{"compound": "L12 Al3U", "method": "r2SCAN0", "volume per atom [A^3/atom]": 19.7, "lab value": "volume 19.23 Å³/atom (diffraction)"}
{"compound": "α-BiB3O6", "system": "single point on the r2SCAN geometry", "method": "AFQMC", "remark": "in a supercell of 10 atoms, carried to the infinite crystal by the RPA", "volume per atom [A^3/atom]": 11.2, "lab value": "volume 11.13 Å³/atom (diffraction)"}
{"compound": "TiBi12O20", "space_group": "I23, cubic", "method": "PBE", "isotropic shear modulus [GPa]": 26.0, "isotropic Young's modulus [GPa]": 66.4, "aggregate Poisson's ratio": 0.275, "C11 [GPa]": 102, "C12 [GPa]": 22.6, "C13 [GPa]": 22.6, "lab value": "C11 112 GPa (295 K, piezoelectric resonance), C12 26 GPa (295 K, piezoelectric resonance)"}
{"compound": "tetradymite-type Sb2Te2Se", "space_group": "R-3m, rhombohedral", "method": "PBE+D3", "sound velocity, longitudinal [km s⁻¹]": 3.33, "shear-wave speed [km s⁻¹]": 1.97, "Θ_D [K]": 202}
{"compound": "Nb3KO8", "space_group": "Cmcm, orthorhombic", "method": "BLYP", "remark": "without LO-TO splitting", "highest-frequency Γ mode without LO–TO splitting [cm-1]": 942}
{"compound": "rock-salt YSb", "space_group": "Fm-3m", "method": "r2SCAN", "lattice parameter a [Å]": 6.209, "lab value": "a = 6.163 Å (rock salt, powder XRD refinement)"}
{"compound": "matlockite-type SrClF", "space_group": "P4/nmm", "method": "revTPSS", "volume per atom [A^3/atom]": 19.9, "lab value": "volume 19.74 Å³/atom (diffraction)"}
{"compound": "CoSc2", "space_group": "I4/mcm, tetragonal", "method": "LAK", "remark": "in its own antiferromagnetic order", "net magnetic moment μ [μ_B/atom]": 0.00}
{"compound": "InI", "space_group": "Cmcm, orthorhombic", "method": "revPBE", "remark": "it relaxed far from the starting structure", "volume per atom [A^3/atom]": 63.0, "lab value": "volume 37.35 Å³/atom (diffraction)"}
{"compound": "ZnCs2Ge3Te8", "space_group": "P2_12_12_1, orthorhombic", "method": "vdW-DF2", "volume per atom [A^3/atom]": 41.5, "lab value": "volume 35.86 Å³/atom (293 K, diffraction)"}
{"compound": "Sn2Ga2S5", "space_group": "Pna2_1, orthorhombic", "system": "single point on the r2SCAN geometry", "method": "evGW0", "calculated VBM–CBM gap [eV]": 2.75, "lab value": "Sn2Ga2S5 (orthorhombic): band gap 2.02 eV"}
{"compound": "tetragonal BiOCl", "space_group": "P4/nmm, tetragonal", "method": "PBEsol", "calculated VBM–CBM gap [eV]": 2.52, "lab value": "band gap 3.46 eV (experimental value quoted from Springer Materials)"}
{"compound": "chalcopyrite SnZnP2", "method": "PET-OMat, Reuss's bound at 300 K, on a structure that the potential relaxed and DFT didn't", "compression modulus [GPa]": 62, "lab value": "bulk modulus 69.4 GPa (chalcopyrite, 298 K)"}
{"compound": "RuO2", "space_group": "P4_2/mnm, tetragonal", "method": "LAK", "remark": "in its own antiferromagnetic order", "net magnetic moment μ [μ_B/atom]": 0.00}
{"compound": "MgCu2-type Mo2Hf", "method": "revTPSS", "lattice parameter a [Å]": 7.507, "lab value": "a = 7.545 Å (diffraction)"}
{"compound": "perovskite CuKF3", "space_group": "I4/mcm, tetragonal", "method": "r2SCANh", "calculated VBM–CBM gap [eV]": 3.19}
{"compound": "HoAu3", "space_group": "Pmmn", "method": "LDA", "volume per atom [A^3/atom]": 18.3, "lab value": "volume 19.13 Å³/atom (diffraction)"}
{"compound": "chalcopyrite CuInSe2", "space_group": "I-42d", "method": "vdW-DF-cx", "calculated VBM–CBM gap [eV]": 0.00, "lab value": "band gap 1.01 eV (chalcopyrite, 300 K)"}
{"compound": "ZrSeS", "space_group": "P3m1, trigonal", "method": "PBE", "lattice parameter a [Å]": 3.742, "length of lattice vector c [Å]": 6.861}
{"compound": "Tb2Ba3P4S16", "space_group": "Pbcn, orthorhombic", "method": "r2SCANh", "lattice parameter a [Å]": 19.280, "b [Å]": 10.355, "length of lattice vector c [Å]": 12.718, "lab value": "a = 19.113, b = 10.261, c = 12.616 Å (293 K, diffraction, on the paper's own axes)"}
{"compound": "filled skutterudite Os4CeP12", "method": "HSEsol", "Ce spin moment [Bohr magnetons]": 0.87}
{"compound": "Zn2Mo3O8", "space_group": "P63mc", "system": "on the r2SCAN+U structure", "method": "PBEsol-1/2", "calculated min. direct gap [eV]": 1.88, "lab value": "smallest direct gap 1.9 eV (single crystal, photoelectrochemical photocurrent spectrum)"}
{"compound": "perovskite MnRbF3", "method": "PBE+D3", "volume per atom [A^3/atom]": 15.6}
{"compound": "calcite CaCO3", "space_group": "R-3c, rhombohedral", "method": "HSEsol", "isotropic shear modulus [GPa]": 34.8, "isotropic Young's modulus [GPa]": 91.8, "aggregate Poisson's ratio": 0.319, "C11 [GPa]": 164, "C12 [GPa]": 66.5, "C13 [GPa]": 61.4, "lab value": "shear modulus 30.6 GPa (calcite, isotropic polycrystalline average), Young's modulus 88.3 GPa (polycrystal, pressed powder compact, 8 um particles, extrapolated to zero porosity, beam bending), Poisson's ratio 0.309 (295 K, Voigt-Reuss-Hill average of measured elastic constants), C11 144 GPa (calcite), C12 53.56 GPa (calcite, single crystal, 348 K), C13 53.4 GPa (calcite, single crystal, 298 K)"}
{"compound": "RbSb", "space_group": "P212121", "method": "MS2", "lattice parameter a [Å]": 7.225, "b [Å]": 7.406, "length of lattice vector c [Å]": 12.867, "lab value": "a = 7.315, b = 7.197, c = 12.815 Å (on the paper's own axes)"}
{"compound": "pyrite-type SiAs2", "method": "RPBE", "lattice parameter a [Å]": 6.145, "lab value": "a = 6.023 Å (diffraction)"}
{"compound": "KAl3(SO4)2(OH)6", "space_group": "R-3m", "method": "HSEsol", "ΔH_f [eV per atom]": -2.02, "lab value": "formation enthalpy -5169.7 kJ/mol (298.15 K)"}
{"compound": "AlV4S8", "space_group": "F-43m", "method": "r2SCAN", "energy required to separate the solid into free neutral atoms [eV per atom]": 4.72}
{"compound": "antifluorite Na2Se", "method": "PBEsol", "ΔH_f [eV per atom]": -1.04, "lab value": "formation enthalpy -342 kJ/mol, or -1.18 eV/atom (298 K, thermochemical tables)"}
{"compound": "C15 HfZn2", "space_group": "Fd-3m", "method": "PBE0", "Hf spin moment [Bohr magnetons]": 0.57}
{"compound": "rhombohedral B4C", "method": "PBEsol", "calculated VBM–CBM gap [eV]": 1.46, "lab value": "band gap 2.09 eV (optical measurements)"}
{"compound": "spinel Rh2CuS4", "method": "HSE06+D3", "Θ_D [K]": 281}